BaSi2 (P6/mmm): calculated and measured properties

Lattice constant c
- lab: 4.83 Å (diffraction)
- calculated, DFT-LDA: 4.976 Å
- calculated, DFT (PBEsol): 5.003 Å
- calculated, r2SCAN meta-GGA: 5.116 Å
- calculated, DFT (PBE): 5.068 Å

Lattice constant a
- lab: 4.39 Å (diffraction)
- calculated, DFT-LDA: 4.058 Å
- calculated, DFT (PBE): 4.184 Å
- calculated, r2SCAN meta-GGA: 4.118 Å
- calculated, DFT (PBEsol): 4.092 Å

Volume
- lab: 26.87 Å³/atom (diffraction)
- calculated, r2SCAN meta-GGA: 25.04 Å³/atom
- calculated, DFT (PBEsol): 24.17 Å³/atom
- calculated, PET-MAD-S 1.6 (machine-learned potential): 25.05 Å³/atom
- calculated, DFT (PBE): 25.61 Å³/atom
- calculated, M06-SX: 24.73 Å³/atom
- calculated, r²SCAN+rVV10: 24.87 Å³/atom
- calculated, MS-B86bl: 24.95 Å³/atom
- calculated, PBE+D3: 24.5 Å³/atom
- calculated, PW91: 25.5 Å³/atom
- calculated, HSE06 hybrid DFT: 24.7 Å³/atom
- calculated, MACE-MPA-0 (machine-learned potential): 25.65 Å³/atom
- calculated, TPSS: 24.7 Å³/atom
- calculated, OFR2: 24.52 Å³/atom
- calculated, DFT-LDA: 23.75 Å³/atom